Calculated properties

formula & symmetry & case & functional & remark & result & observed \\
\hline
Ca$_{2}$ZrO$_{4}$ & Pbam, orthorhombic & - & GGA-PBEsol & - & lowest optical phonon at the zone centre (negative if imaginary) 101.2 cm⁻¹ & - \\
Sc2InGaN4 & R3m & neutral In-on-Ga antisite, 32-atom cell, from the pure elements & MACE-MPA-0 (machine-learned potential) & - & defect formation energy 0.80 eV & - \\
Ti$_{3}$Cu$_{2}$(110) & I4/mmm, tetragonal & 8.7 Å thin film & r²SCAN & - & surface energy 1.83 J/m2 & - \\
Sn$_{6}$Si$_{5}$C & Cm, monoclinic & - & GGA-PBEsol & - & calculated band gap 0.00 eV & - \\
AgSn$_{2}$ & I4/mmm, tetragonal & $\mathrm{Sn_{Ag}}^{×}$, calculated in a cell of 27 atoms & r2SCAN+SOC & - & density of states within about 0.4 eV of the Fermi level 0.390 states/eV per atom & - \\
ordered In$_{0.5}$Al$_{1.5}$BP$_{3}$ & P3m1, trigonal & $\mathrm{Si_{Al}}$ (site 1 of 3), 1 in every 9 substituted & GGA-PBEsol & doubtful & net spin moment of the cell 0.204 μB; largest spin moment on one atom 0.010 μB & - \\
HfPd3 & Pm-3m & - & rev-vdW-DF2 & doubtful & density of states within about 0.4 eV of the Fermi level 0.619 states/eV per atom & - \\
HfZrSbAs & P63mc & neutral Sb vacancy, 32-atom cell, from the pure elements & r2SCAN+rVV10+SOC & doubtful: it includes the strain energy of another functional's geometry & defect formation energy 4.02 eV & - \\
Hf$_{3}$Ti$_{2}$NbCoSb$_{2}$ & Amm2, orthorhombic & - & PBEsol+DMFT & - & largest lasting moment of a d shell in the paramagnet 0.227 μB; largest instantaneous moment of a d shell 1.770 μB; mass enhancement of the quasiparticles 1.182 & - \\
FePd$_{2}$Cu(100) & I4/mmm, tetragonal & 5.8 Å thin film & PET-OMat-S (machine-learned potential) & - & surface energy 1.68 J/m2 & - \\
Sc2PdGa3 & P63/mmc & (10-10) surface, 9.1 Å film & PET-OMat-S (machine-learned potential) & - & surface energy 1.04 J/m2 & - \\
beta-cristobalite-type germanium oxide & I-42d, tetragonal & - & GGA-PBEsol & - & volume 16.1 Å³/atom & GeO2 (P42/mnm): volume 9.23 Å³/atom (diffraction) \\